First-principles data

According to Boltzmann equation in r²SCAN, CuCd2GaSe4 [I-42m] has a share of the lattice thermal conductivity that is tunnelling between modes at 300 K by the Boltzmann equation in r2SCAN of 3.34 %, a ratio of the best direction's lattice thermal conductivity to the worst's at 300 K by the Boltzmann equation in r2SCAN of 1.07, a lattice thermal conductivity in its worst direction at 300 K by the Boltzmann equation in r2SCAN of 3.57 W/(m K), a mean width of the phonons, as a share of their frequency, at 300 K by the Boltzmann equation in r2SCAN of 3.02 %, a mean lattice thermal conductivity at 300 K by the Boltzmann equation in r2SCAN of 3.73 W/(m K) and a mean lattice thermal conductivity in r2SCAN at 300 K in grains of 20 nm of 1.07 W/(m K).
According to DFT (r2SCAN), CdBeS2 [Pna2_1, no. 33] (temperature: 300, carriers: holes, doping: 19) has a calculated band gap with spin-orbit coupling of 3.03 eV.
At the DFT (r2SCAN) level, stishovite (SiO2) [P4_2/mnm, no. 136] shows a density of 4.27 g/cm³, an energy above competing phases of 143 meV/atom and a cohesive energy of 6.33 eV/atom. Measurements on it find a density of 4.29 g/cm³ (stishovite, quenched, zero pressure) and a cohesive energy of 1809.7 kJ/mol (stishovite, 298 K, enthalpy of atomisation from thermochemical data).
According to DFT (r2SCAN), fluorite-type CoSi2 [Fm-3m] has a magnetic moment of 0.00 μB/atom.
According to HSE06 with spin-orbit coupling, AgHg2GaTe4 [I-42m, no. 121] has a calculated band gap of 0.32 eV.
According to DFT (r2SCAN), stannite Ag2ZnSnS4 has a magnetic moment of 0.00 μB/atom.
At the DD-r²SCANH level, Sc2SiO5 [C2/c, no. 15] shows a calculated band gap of 8.04 eV.
At the hybrid DFT (HSE06) level, chalcopyrite AgAlS2 [I-42d, no. 122] shows a calculated band gap of 3.17 eV. Experimentally, it has a band gap of 3.13 eV (single crystal, room-temperature gap).
According to DFT (r2SCAN), MgNiGe [Pnma, no. 62] has a magnetic moment of 0.00 μB/atom.
At the DFT (r2SCAN) level, the (10-1) surface of CdSnGeAsP [P1] shows a surface energy of 0.66 J/m2.
According to DFT (r2SCAN), Mg5SeS4 [I4/mmm] has a density of 3.00 g/cm³, an energy above competing phases of 13 meV/atom and a cohesive energy of 3.91 eV/atom.
According to DFT (r2SCAN), ScVNi2Sn2 [R3m, no. 160] has a magnetic moment of 0.00 μB/atom.
At the Eliashberg theory (on r²SCAN's linear response, with PBEsol's spin-orbit correction) level, In4Te2Se3 [C2/m] shows a product of λ and the phonons' mean square energy in r2SCAN, with any correction for spin-orbit coupling of 73 meV² and a logarithmic mean energy of the phonons that couple in r2SCAN, with any correction for spin-orbit coupling of 9.5 meV.
According to Meep, on r²SCAN, CuRuO4 [P2/c, no. 13] has a wire-grid extinction ratio at 248 nm of 19.0 dB and a wire-grid transmittance at 248 nm of 46 %.
At the r²SCAN+rVV10 level, Ba3Zn2As4 [C2/m] shows a shear modulus of 29 GPa and a Young's modulus of 72 GPa.
At the DFT (r2SCAN) level, PrGeSi [I4_1md, no. 109] shows a density of 5.99 g/cm³, an energy above competing phases of 67 meV/atom and a states at Fermi level of 0.43 per eV per atom.